Simulation summary

beta-copper aluminum oxide, (010) in-plane biaxial strain of +3% by rigid-ion Morse (force field) (remark: doubtful: it relaxed to a cell whose proportions differ from the given one's by over 8%) => volume 9.5 Å³ per atom [observed: unstrained CuAlO2 (R-3m): volume 10.04 Å³/atom (diffraction)]
CoAgGa2 (space group Amm2) by GGA-PBE => volume 17.1 Å³ per atom
monoclinic ZrO2 (space group P21/c), at 8 GPa by GGA-PBEsol => volume 11.0 Å³ per atom [observed: ZrO2 (P21/c) at ambient pressure: volume 11.72 Å³/atom (diffraction)]
Ir₅Ce (space group No. 191), under 15 GPa by MACE-MPA-0 (machine-learned potential) => volume 16.8 Å³ per atom [observed: Ir5Ce (P6/mmm) at ambient pressure: volume 17.43 Å³/atom (diffraction)]
YAgF₂I₂ (space group No. 160) by SevenNet-l3i5+D3(BJ) (machine-learned potential) => volume 25.6 Å³ per atom
CoIrSi₂ (space group No. 4) by MACE-MPA-0 (machine-learned potential) => volume 12.1 Å³ per atom
titanium dioxide (TiO₂) (space group No. 137), under 8 GPa by PBEsol+U => volume 9.3 Å³ per atom [observed: TiO2 (P42/mnm) at ambient pressure: volume 10.39 Å³/atom (diffraction)]
InCuAsCl (space group No. 24) by PET-MAD-S 1.6 (machine-learned potential) => volume 24.4 Å³ per atom
Al₂GaSb₃ (space group No. 119), +0.5% strain applied along the [001] axis by GGA-PBEsol => volume 29.1 Å³ per atom
Co₄WNb (space group No. 187) by GGA-PBEsol => volume 11.9 Å³ per atom
MgEu₂O₃ (space group No. 71), (010) in-plane biaxial strain of -1.6% by GGA-PBEsol => volume 13.3 Å³ per atom
Ru₄NbTaTi₂ (space group No. 123) by PET-OMat-S (machine-learned potential) => volume 15.3 Å³ per atom